DFT results

MACE-MPA-0 (machine-learned potential) gives ZnPb3S3Se (space group P3m1) (remark: without LO-TO splitting) a highest optical phonon frequency at Γ of 270 cm-1. HSE06 predicts that NbZrSb (space group I4/mmm) has a calculated energy gap of 0.00 eV. MACE-MPA-0 (machine-learned potential) predicts that ordered Ba0.5Ca0.5ZnGe (space group P-3m1) has a bulk modulus of 40 GPa. HSE06+D3(BJ) gives Sn3NbS8 (space group P-3m1) a calculated energy gap of 0.00 eV. LAK gives NbB2 (space group I41/amd) a V/N of 9.4 Å³/atom. HSE06 predicts that InCoPt2 (space group P4/mmm) (on the lattice of Pt2AuIn) has a DOS within ~0.2 eV of EF of 0.348 states/eV per atom, a degree of spin polarisation around EF of -39.00 % and a largest atomic spin magnetic moment of 2.156 μB. MS1 gives Cu3Te2 (space group P4mm) a V/N of 18.8 Å³/atom. r2SCAN+SOC predicts that InZn2AgSe4 (space group I-42m) (remark: doubtful: it includes the strain energy of another functional's geometry) has a ΔEf of -0.67 eV per atom. HSE06 predicts that Sc2NiZn (space group P4/mmm) has a DOS within ~0.2 eV of EF of 0.512 states/eV per atom. BEEF-vdW predicts that Au2KSbSe4 (space group I-42m) (remark: doubtful: it relaxed to a cell whose proportions differ from the given one's by over 8%) has a DOS within ~0.2 eV of EF of 0.271 states/eV per atom. PBEsol predicts that ReMn2Ga (space group Fm-3m) has a lowest optical phonon frequency at Γ (imaginary shown as negative) of 116.8 cm-1. rVV10 gives Mo3S5Se (space group R3) a bulk modulus of 46 GPa. In experiments on AuBa (Pnma), the volume is 32.83 Å³/atom (diffraction). BEEF-vdW predicts that AuBa (space group R-3m) has a V/N of 42.8 Å³/atom. As measured, unstrained In (I4/mmm) has a volume of 26.14 Å³/atom (diffraction). PET-OMat-S (machine-learned potential) gives face-centered tetragonal indium (+1.5% biaxial strain in the (100) plane) a V/N of 28.0 Å³/atom. HSE06 gives Li2NaAs (space group R3m) a V/N of 20.9 Å³/atom. PET-MAD-S 1.6 (machine-learned potential) predicts that GaLiMg2S4 (space group I-42m) has a Hill shear modulus of 20.90 GPa, a Young's modulus E in the Hill approximation of 55.15 GPa, an elastic stiffness constant C11 of 66.79 GPa, an elastic stiffness constant C12 of 39.06 GPa, an elastic stiffness constant C13 of 44.79 GPa and an elastic stiffness constant C33 of 67.75 GPa.